Calculated properties

| compound | symmetry | case | functional | remark | result | measured |
|---|---|---|---|---|---|---|
| CuAl2-type Fe2B | - | - | PET-OMat-S (machine-learned potential) | - | formation energy -0.31 eV per atom | formation enthalpy = -66.9 kJ/mol (at 298 K) |
| AlBNP | R3m | neutral B vacancy, 64-atom cell | HSE06+D3(BJ) | doubtful | calculated widest gap near the Fermi level 0.404 eV; net spin moment of the cell 0.500 μB; largest spin moment on one atom 0.074 μB | - |
| L10 NiFe | P4/mmm | Ta substituting for Fe, 1 in 16 | r2SCAN+rVV10 | - | density of states within about 0.4 eV of the Fermi level 0.596 states/eV per atom; spin polarisation near the Fermi level -49.81 %; net spin moment of the cell 51.32 μB; largest spin moment on one atom 3.038 μB | - |
| GdFe2B2(100) surface | I4/mmm | 3.6 Å film | HISS | - | magnetic moment 2.49 μB per atom | - |
| Sc5CoNi4(110) surface | P4/mmm | 4.4 Å film | hybrid DFT (HSE06) | doubtful: it includes the strain energy of another functional's geometry | surface energy 1.49 J/m² | - |
| Ca2Au4InAl3 | P-4m2 | neutral In(Au) center (site 1 of 3), 30-atom cell, from the pure elements | PET-OMat-S (machine-learned potential) | - | formation energy 1.14 eV | - |
| BaPdIn(10-10) surface | P-62m | 13.4 Å film | DFT (r2SCAN) | - | work function 1.97 eV | - |
| Pd4Sn(100) surface | Fdd2 | 7.2 Å film | DFT (r2SCAN) | doubtful: the cells may differ in a second way, such as a distortion that only some of them made, so their differences needn't come from the stated change | density of states within about 0.2 eV of the Fermi level 0.427 states/eV per atom | - |
| Cd4HgZnTe6 | Cm | neutral V(Cd) center (site 4 of 4), 36-atom cell | r2SCAN+rVV10 | - | calculated widest gap near the Fermi level 0.877 eV; calculated gap between filled and empty levels 0.000 eV | - |
| SrCaSi | P31m | neutral Ca-on-Sr antisite, 27-atom cell, from the pure elements | DFT (r2SCAN) | doubtful: it includes the strain energy of another functional's geometry | formation energy -0.01 eV | - |
| In2GaAl3As6 | P31m | neutral In(Al) center, 36-atom cell | OFR2 | - | calculated widest gap near the Fermi level 0.922 eV; calculated gap between filled and empty levels 0.922 eV | - |
| CuNb2O6(100) surface | P-1 | 10.9 Å film | DFT (r2SCAN) | not the ground state | magnetic moment 0.11 μB per atom | - |